Simulation summary

[LDA] cubic V3Si (remark: doubtful: it includes the strain energy of another functional's geometry): energy of formation = -0.49 eV/atom; vs experimental value: formation enthalpy -150.7 kJ/mol, or -0.3905 eV/atom (cubic)
[HSE06@PBE] ordered WS0.25Se1.75 [P3m1], Vac_Se[0] center (site 4 of 7), 36-atom host supercell: calculated widest gap near the Fermi level = 1.242 eV, calculated gap between filled and empty levels = 1.242 eV
[PBE] L12 MnPt3 (111) [Pm-3m], t_film = 6.7 Å: work function = 5.17 eV
[PBEsol] Bi3SbSe3Te3, ultrathin sheet: lattice constant a = 4.200 Å, lattice constant b = 7.288 Å, height between the outermost atoms = 7.440 Å
[PBE] Rb2SnO2 [P212121]: lattice constant a = 5.896 Å, lattice constant b = 7.647 Å, lattice constant c = 11.48 Å, density = 4.128 g/cm³, mean distance to the nearest neighbour = 2.379 Å, shortest distance between two atoms = 2.029 Å; vs experimental value: a = 5.761, b = 7.493, c = 11.167 Å (diffraction, on the paper's own axes)
[LDA] ordered Al0.25In0.75N [P-43m]: volume = 13.8 Å³/atom
[PBE] CoAg (11-20) [P-6m2], t_film = 8.1 Å: density of states within about 0.2 eV of the Fermi level = 1.124 states/eV per atom, spin polarisation near the Fermi level = -66.37 %, largest spin moment on one atom = 1.875 μB
[PET-MAD-S 1.6 (machine-learned potential)] ordered InP0.4As0.4Sb0.2 [I-4m2]: energy of formation = -0.33 eV/atom
[HSE06@PBE] Sn3ZnO4 [Pmm2], ultrathin sheet, 2L (remark: doubtful): electron affinity = 2.68 eV
[SevenNet-0 (machine-learned potential)] Ti3AgS3 [P63/mmc]: energy of formation = -0.90 eV/atom
[PBEsol] Hf4S4TeSe3, sheet: electron affinity = 5.01 eV
[Buckingham (force field)] rutile TiO2 (001) [P42/mnm], t_film = 4.4 Å: surface energy = 2.53 J/m2; vs experimental value: TiO2 (rutile, P42/mnm): mean surface energy 2.2 J/m² (calorimetry)
[GFN1-xTB (tight binding)] ordered NbMoSe2.5S0.5 [Pm]: volume = 18.8 Å³/atom
[MACE-MPA-0 (machine-learned potential)] ordered Cd0.2Mg0.8S0.8Te0.1Se0.1 [Pm]: volume = 25.3 Å³/atom
[PBEsol+U] ordered PbZr0.5Ti0.5O3 [Pmm2], P_O center (next to 2 Zr), doped with 8.33% phosphorus: largest spin moment on one atom = 0.365 μB
[r2SCAN] ordered Ta0.5Nb0.5C [R-3m], Vac_Ta[0] center, 28-atom host supercell: density of states within about 0.4 eV of the Fermi level = 0.270 states/eV per atom
[rev-vdW-DF2] Sn2WCrS8 [Pmm2]: density of states within about 0.4 eV of the Fermi level = 0.403 states/eV per atom
[r²SCAN+rVV10] rhombohedral BiFeO3 [R3c], Vac_Fe[0] center, 40-atom supercell, elemental reference states (remark: doubtful: it includes the strain energy of another functional's geometry): defect formation energy = 4.82 eV
[r2SCAN] AlSb (100) [Cmcm], t_film = 5.5 Å: ionization energy = 5.11 eV; vs experimental value: AlSb (phase not stated): ionisation energy 5.22 eV (photothreshold)
[PW91] hcp Co (0001), t_film = 14.1 Å: work function = 4.99 eV; vs experimental value: work function 5.2 eV (single crystal, (0001) face, angle-resolved photoemission)
[SevenNet-l3i5 (machine-learned potential)] MgBiSbO6 [P42nm]: bulk modulus = 133 GPa
[SevenNet-l3i5 (machine-learned potential)] ordered NaMnAs0.5Sb0.5 [P4mm] (remark: not the ground state; doubtful: it relaxed to a cell whose proportions differ from the given one's by over 8%): elastic constant C44 = 8.78 GPa
[r2SCAN] TiMoCo [Ima2]: volume = 14.0 Å³/atom
[HSE06+D3(BJ)] 2H-GaCuO2: calculated band gap = 2.22 eV; vs experimental value: GaCuO2 (delafossite): optical gap 3.6 eV (direct absorption edge)
[r2SCAN] rutile GeO2 [P42/mnm], (101) surface, 7.3 Å film: mean distance to the nearest neighbour = 1.777 Å, distance between the film's outermost nuclei = 6.671 Å, shortest distance between two atoms = 1.736 Å
[HSE06@PBE] Sr4MgZnN4 [Cmmm]: calculated band gap = 1.05 eV
[SevenNet-l3i5 (machine-learned potential)] In2GaAs3 [P3m1]: energy of formation = -0.25 eV/atom
[PBE+D3(BJ)] Sn2S3Te [P3m1], neutral Sn-on-S antisite (site 2 of 3), 24-atom cell: density of states within about 0.4 eV of the Fermi level = 0.405 states/eV per atom
[PBE+D3(BJ)] ordered CuIn0.5Ga0.5Se2 [I-4], Si_Ga center, site fraction 1/4: calculated gap between filled and empty levels = 0.000 eV
[PBE] Heusler FeCo2Ge [Fm-3m], (110) surface, 8.0 Å film (remark: doubtful: it includes the strain energy of another functional's geometry): surface energy = 1.68 J/m2
[PBE+D3] Hg2SiO4 [Fddd], sheet, 1 layer: calculated band gap = 2.80 eV
[SevenNet-0 (machine-learned potential)] Li3Ga2AlS6 [C2/m]: volume = 16.6 Å³/atom